[LDA] PbGeO2 (space group P4/nmm): volume = 16.1 Å³/atom
[LDA] Bi3AlO6 (space group R3): volume = 13.9 Å³/atom
[PBEsol] bcc Ta: volume = 17.7 Å³/atom; vs experimental value: volume 18.06 Å³/atom (diffraction)
[PBEsol] Co5PdGe2Si (space group Amm2): volume = 12.0 Å³/atom
[PBE] HgMnSTe (space group P4/mmm), at 1.5 gigapascals: volume = 23.3 Å³/atom
[RPBE] BaSrTi2O6 (space group P4/mmm), +1.2% strain applied along the [100] axis: volume = 13.0 Å³/atom
[optB88-vdW] YAl2Si2 (space group P-3m1), at 8 gigapascals: volume = 18.5 Å³/atom; vs experimental value: YAl2Si2 (P-3m1) at ambient pressure: volume 20.06 Å³/atom (diffraction)
[RPBE] Cs2BaTiS4 (space group P-3m1): volume = 31.6 Å³/atom
[PBE+D3(BJ)] 2H-VSe2: volume = 19.2 Å³/atom
[PBE] Ba2SrTi3O9 (space group Amm2): volume = 13.1 Å³/atom
[r2SCAN] Sc2YAlAs4 (space group Pmmm), at 5 gigapascals: volume = 20.1 Å³/atom
[vdW-DF2] Hf3Si3N8 (space group P-6): volume = 14.3 Å³/atom